Computed values

| formula | space group | theory | ΔHf [eV/atom] | expt. |
|---|---|---|---|---|
| Tl2Hg3Se4 | #13 | r²SCAN+rVV10 | -0.31 | - |
| K2C3O4F6 | #12 | PBE0 | -1.93 | - |
| LaZnAs | #194 | PBE | -0.83 | - |
| AuCd | #157 | r²SCAN | -0.21 | AuCd (Pm-3m): formation enthalpy -37.8 kJ/mol |
| Li2PtSb2 | #141 | r²SCAN+rVV10 | -0.61 | - |
| CaBi2F8 | #139 | r²SCAN | -2.99 | - |
| NaBa2GdS4 | Fmm2 | r²SCAN | -2.16 | - |
| ScGaF6 | #148 | r²SCAN | -3.59 | - |
| MgCrNb2O6 | #146 | r²SCAN | -2.58 | - |
| PrRe4Si2 | #65 | PBE | -0.41 | - |
| Bi2Si2O7 | P21/c | r²SCAN | -2.25 | - |
| NaAuTe | #194 | PBE | -0.54 | - |
| CaB2O2F4 | Fdd2 | PBE | -3.04 | - |
| Cu2PdI4 | I4/m | r²SCAN+rVV10 | -0.17 | - |
| Ca3Ho4O9 | C2/m | r²SCAN | -3.61 | - |
| LuCo3B2 | P6/mmm | r²SCAN | -0.44 | - |